Calculated properties

| Crystal | Symmetry | Case | Theory | Remark | Result | observed |
|---|---|---|---|---|---|---|
| HfZr2S3Se3 | Cm, monoclinic | freestanding sheet, 1 layer | rev-vdW-DF2 | doubtful | conduction-band effective mass 0.41 m_e | - |
| TaNiAl2 | P4/mmm, tetragonal | (1 1 0) face, 10.0 Å film | GGA-PBEsol | - | DOS within ~0.2 eV of E_F 0.481 states/eV per atom | - |
| Ti3Ru3Ni2Al2 | Amm2, orthorhombic | (0 1 0) face, 6.2 Å film | r2SCAN+rVV10 | - | theoretical bandgap 0.0 eV | - |
| ZrO2 | Pnma, orthorhombic | - | GGA-PBEsol | - | threshold energy for strong absorption (10 per micrometer) 4.737 eV; reflectivity at 589 nm 13.76 %; k (589 nm) 0.000; refractive index n (λ = 193 nm) 2.127; k (193 nm) 1.214 | ZrO2 (phase not stated): refractive index = 2.2 (at 633 nm) |
| In2Ga4P5As | P3m1, trigonal | Pb_{Ga} defect (site 2 of 4), 6.25% Pb | PBEsol+D3(BJ) | doubtful: the moment doesn't fit the electron count, so bands are partly filled on this k-mesh | net spin magnetisation per cell 0.538 Bohr magnetons; largest atomic spin magnetic moment 0.063 Bohr magnetons | - |
| B2 HfRu | - | - | SevenNet-l3i5 (machine-learned potential) | - | E_form -0.8 eV atom⁻¹ | formation enthalpy = -184 kJ/mol (by calorimetry) |
| Co2PtTe6 | P-31m, trigonal | (11-20) face, 10.0 Å film | EV93 | - | DOS within ~0.2 eV of E_F 0.759 states/eV per atom | - |
| InGa3Se4 | Imm2, orthorhombic | - | r2SCAN+D3(BJ) | - | lattice constant a 3.811 Å; b 32.58 Å; unit-cell parameter c 6.617 Å | - |
| Ba3LaAg4 | P4/mmm, tetragonal | - | HSE | - | DOS within ~0.2 eV of E_F 0.843 states/eV per atom | - |
| 2H-WTe2 | - | Na_{W} defect, 1 in 8 | LDA | doubtful: it includes the strain energy of another functional's geometry | substitution energy 1.8 eV | - |
| NaCl-type InSe | - | (0 0 1) face, 17.4 Å film | HSE | - | DOS within ~0.2 eV of E_F 0.371 states/eV per atom | - |
| MnCoSe2 | P-4m2, tetragonal | freestanding sheet, 1 layer | MVS | - | net magnetic moment μ 1.6 Bohr magnetons per atom | - |
| corundum-type V2O3 | R-3c | Cl substituting for O, 1 in 24 | GGA-PBEsol | doubtful: the cells may be in different spin or electronic states, so their differences needn't come from the stated change | DOS within ~0.4 eV of E_F 0.616 states/eV per atom; spin polarization near the Fermi level 24.09 %; net spin magnetisation per cell 14.22 Bohr magnetons; largest atomic spin magnetic moment 1.127 Bohr magnetons | - |
| Rb2GeCl4Br2 | I4/mmm, tetragonal | Te_{Cl} defect, 1 in 16 | HSE | - | theoretical maximum bandgap in the neighbourhood of the Fermi energy 1.418 eV; theoretical HOMO-LUMO gap 1.418 eV; net spin magnetisation per cell 1 Bohr magnetons; largest atomic spin magnetic moment 0.470 Bohr magnetons | - |
| Ti2Mn3Si | P63/mmc | neutral Si vacancy, 36-atom cell, from the pure elements | GGA-PBEsol | - | formation energy 3.7 eV | - |
| NbWMo4 | Cmm2 | (010) surface, 4.5 Å film | r²SCAN | - | work function 4.5 eV | - |